According to PBE, RhNi2Au2B2 (Pbam) has a volume of 12 Å³ per atom.
According to rigid-ion Morse (force field), rhombohedral TiSiO$_4$ (titanium orthosilicate) (R-3m, No. 166) has a lowest optical phonon at the zone centre (negative if imaginary) of -174.8 cm⁻¹.
At the r²SCAN level, Ag (silver) shows a volume of 17 Å³ per atom. When it is measured, the volume is 16.87 Å³/atom (diffraction).
According to PBE, tetragonal BiPb (P4/mmm, No. 123) (-3% biaxial strain parallel to (110)) (remark: doubtful: the k-mesh, or the interpolation on it, may be too coarse) has a lattice constant a of 3.582 Å, a lattice constant c of 5.018 Å, a mean distance to the nearest neighbour of 3.489 Å, a shortest distance from Pb to its first shell of neighbours of 3.489 Å, a longest distance from Pb to its first shell of neighbours of 3.640 Å and a strain normal to the (110) plane of 5.528 %.
At the PBEsol level, Pb2SSe (R-3m) (at 2 GPa) (remark: without LO-TO splitting) shows a highest zone-center phonon of 197 cm⁻¹.
At the SevenNet-l3i5 (machine-learned potential) level, tetragonal Ga$_2$AuFe (P4/mmm, No. 123) shows a formation energy of -0.1 eV per atom.
At the HSE06@PBE level, tetragonal Al$_2$GaInN$_4$ (P-42m, No. 111) shows a calculated band gap of 2.9 eV.
At the optB88-vdW level, monoclinic ordered WSe$_{0.25}$S$_{1.75}$ (Cm, No. 8) (-2% biaxial strain parallel to (100)) (remark: doubtful) shows an electron effective mass of 0.49 electron masses.
At the PBEsol level, an ultrathin sheet of GeBiSbTe4 (in-plane ε_xx = ε_yy = +1%) (remark: doubtful) shows an electron affinity of 4.4 eV.
At the AM05 level, monoclinic ordered Sn$_{0.125}$Si$_{0.875}$ (Cm, No. 8) (remark: doubtful: it includes the strain energy of another functional's geometry) shows a formation energy of 0.1 eV per atom.
At the PBEsol level, Zr2CN (P4/mmm) (+3.6% shear strain between [110] and [001]) shows a density of states within about 0.4 eV of the Fermi level of 0.259 states/eV per atom, an energy relative to the unstrained cell of 7.973 meV/atom and a shear stress of 5.783 GPa.
At the LDA level, tetragonal SnTiBa$_2$O$_6$ (P4/mmm, No. 123) (uniaxial strain ε = +1.5% along [100]) shows an energy relative to the unstrained cell of 2.406 meV/atom and a uniaxial stress, positive in tension of 3.864 GPa.
At the r²SCAN level, orthorhombic TaLaN$_2$O (Fmmm, No. 69) (uniaxial strain ε = -2% along [010]) shows a lattice constant a of 7.950 Å, a lattice constant b of 7.871 Å, a lattice constant c of 8.316 Å, a density of 9.288 g/cm³, a mean distance to the nearest neighbour of 2.142 Å and a shortest distance from Ta to its first shell of neighbours of 2.034 Å.
At the PBE level, cubic PtTaSi (F-43m, No. 216) (at p = 16 GPa) shows a density of states within about 0.2 eV of the Fermi level of 1.110 states/eV per atom and a mean Fermi velocity of 2.797 10⁵ m/s.
According to PBEsol, hexagonal ZrSiC$_2$ (P6$_3$mc, No. 186) has a hole mass (harmonic mean over directions) of 0.703 m_e.
According to PBE, tetragonal Pt$_2$PbS$_2$Te (P-4m2, No. 115) (+1.6% biaxial strain parallel to (100)) has a volume of 26 Å³ per atom.
According to PBE, Mo (molybdenum) (uniaxial strain ε = +2.4% along [111]) has a volume of 16 Å³ per atom. In the lab, unstrained Mo (Im-3m) shows a volume of 15.59 Å³/atom (diffraction).
At the Tersoff (force field) level, zinc-blende Si$_{0.5}$Ge$_{0.5}$ (-1.5% biaxial strain parallel to (001)) shows an energy relative to the unstrained cell of 4.680 meV/atom and a mean in-plane stress, positive in tension of -2.380 GPa.
At the PET-OMat-S (machine-learned potential) level, orthorhombic AlInAsP (Pmn2$_1$, No. 31) shows a shear modulus (Hill average) of 34.97 GPa and a Young's modulus (Hill average) of 88.50 GPa.
According to LAK, Cr6C5 (C2/m) has a density of states within about 0.4 eV of the Fermi level of 0.938 states/eV per atom.
At the PBEsol level, rhombohedral NbScCS (R3m, No. 160) (uniaxial strain ε = -0.8% along [0001]) shows a volume of 14 Å³ per atom.
At the rigid-ion Morse (force field) level, orthorhombic ZrSi$_3$O$_8$ (Fmm2, No. 42) (+3% biaxial strain parallel to (100)) shows an energy relative to the unstrained cell of 15.73 meV/atom and a mean in-plane stress, positive in tension of 4.067 GPa.
At the LDA level, In2SeS (P-6m2) shows a lowest optical phonon at the zone centre (negative if imaginary) of 18.67 cm⁻¹.
At the LDA level, L21 AlMn$_2$Cr shows a magnetic moment of 0.2 μB per atom.
According to PBE+U, rhombohedral CoInSr$_3$O$_6$ (R-3c, No. 167) has a magnetic moment of 0.0 μB per atom.
According to PBE+U, monoclinic FeMnSr$_4$O$_6$ (Cc, No. 9) has a largest spin moment on one atom of 4.410 μB.
According to PBEsol, orthorhombic NaCoO$_2$ (sodium cobalt oxide) (Pmmn, No. 59) (uniaxial strain ε = +2% along [001]) has a largest spin moment on one atom of 1.526 μB.
At the PBEsol+D3 level, orthorhombic ordered Cd$_{0.5}$Zn$_{0.5}$F$_2$ (Cmmm, No. 65) (at p = 9 GPa) shows a lowest optical phonon at the zone centre (negative if imaginary) of -117.6 cm⁻¹.
At the LDA (VWN) level, rhombohedral Al$_3$Cu (R-3m, No. 166) shows a calculated band gap of 0.0 eV.
At the PBE level, GeSi2O6 (C222) (+1.6% uniaxial strain along [100]) shows a lattice constant a of 5.250 Å, a lattice constant b of 9.082 Å, a lattice constant c of 5.648 Å, a density of 2.772 g/cm³, a mean distance to the nearest neighbour of 1.640 Å and a shortest distance from Si to its first shell of neighbours of 1.626 Å.
According to LDA, rock-salt yttrium arsenide (Fm-3m, No. 225) has a calculated band gap of 0.0 eV.
At the rev-vdW-DF2 level, trigonal Ti$_2$TaC$_2$Si (P3m1, No. 156) shows a density of states within about 0.4 eV of the Fermi level of 0.333 states/eV per atom.